First-principles data

* GeSi7 (space group I-42m): Tersoff (force field) V/N 20 Å³ per atom
* C4 Hf1 Si2 W1 (space group P3m1): DFT-PBEsol V/N 12 Å³ per atom
* F6 Mn1 Pb1 (space group R-3m): r²SCAN+rVV10 V/N 12 Å³ per atom
* GaNbF6 (space group Fm-3m): hybrid DFT (HSE06) V/N 24 Å³ per atom
* WTaRh6 (space group P-6m2): DFT-PBEsol V/N 14 Å³ per atom
* Hg1 Mg3 Te4 (space group P-43m), at 2 GPa: PET-OMAD-S (machine-learned potential) V/N 32 Å³ per atom
* B1 Ca1 Pd3 (space group P4mm): r²SCAN+rVV10 V/N 15 Å³ per atom
* 10H-SiC (space group P3m1), at 4 GPa: optB86b-vdW V/N 10 Å³ per atom; vs measured: SiC (P3m1) at ambient pressure: volume 10.34 Å³/atom (diffraction)
* La1 Na1 Se4 Sr2 (space group P2/m): PBEsol+D3 V/N 28 Å³ per atom
* Ga3 In4 N7 (space group R3m): PET-OMAD-S (machine-learned potential) V/N 14 Å³ per atom
* In1 N1 Ti3 (space group Cmmm): AM05 V/N 15 Å³ per atom
* Ga2 P1 Sb1 (space group P3m1), -1% uniaxial strain along [1-100]: DFT (r2SCAN) V/N 24 Å³ per atom
* Mg2 Pb5 Se2 Te5 (space group R3m): DFT-PBEsol V/N 38 Å³ per atom
* B2 Ba1 Er1 O6 (space group R-3): DFT (r2SCAN) V/N 14 Å³ per atom
* Sr2Ag2PAs (space group P-6m2), at 1 GPa: DFT (r2SCAN) V/N 24 Å³ per atom
* 2H-WS2 (space group P63/mmc), +1% biaxial strain in the (0001) plane: GFN1-xTB (tight binding) (remark: doubtful: it relaxed to a cell whose proportions differ from the given one's by over 8%) V/N 17 Å³ per atom; vs measured: unstrained WS2 (P63/mmc): volume 17.68 Å³/atom (diffraction)
* Ir1 Mo1 Pt1 W1 (space group Pmmm): TM V/N 15 Å³ per atom
* B2 Ga2 Lu1 Y3 (space group Cm): hybrid DFT (HSE06) V/N 20 Å³ per atom
* Si3 Y2 (space group Fdd2): PET-OMAD-S (machine-learned potential) V/N 19 Å³ per atom
* Hf1 Pt4 Se9 Te1 (space group P3m1), +0.8% biaxial strain in the (0001) plane: r²SCAN+D3(BJ) V/N 22 Å³ per atom
* In2 Se1 Sn1 (space group I-42d): r²SCAN+D3(BJ) V/N 33 Å³ per atom
* Cu2 S1 Se3 Tl2 (space group C2), at 4 GPa: DFT (LDA) V/N 23 Å³ per atom
* Ca1 O2 (space group C2/c), +2% uniaxial strain along [010]: DFT (r2SCAN) V/N 12 Å³ per atom
* Hg5S2Se3 (space group R3m): hybrid DFT (HSE06) V/N 28 Å³ per atom
* Ba2Cu3S5 (space group Cmmm): DFT-PBEsol V/N 23 Å³ per atom
* Al3 Ir5 (space group Cmmm): vdW-DF-cx V/N 14 Å³ per atom
* half-Heusler LuNiSb: DFT (r2SCAN) V/N 20 Å³ per atom; vs measured: volume 20.04 Å³/atom (diffraction)
* Au2Al2SeS3 (space group P1): rMS-RPBEl V/N 20 Å³ per atom
* B2 Co2 Nb1 (space group Fmmm): DFT (r2SCAN) V/N 10 Å³ per atom
* Cu2 Se2 Sr1 (space group I4/mmm): DFT-PBEsol V/N 19 Å³ per atom
* Br5 Cl1 Cs2 In1 Na1 (space group I4mm): DFT (LDA) V/N 31 Å³ per atom
* InYSn2 (space group P4/mmm): DFT (LDA) V/N 24 Å³ per atom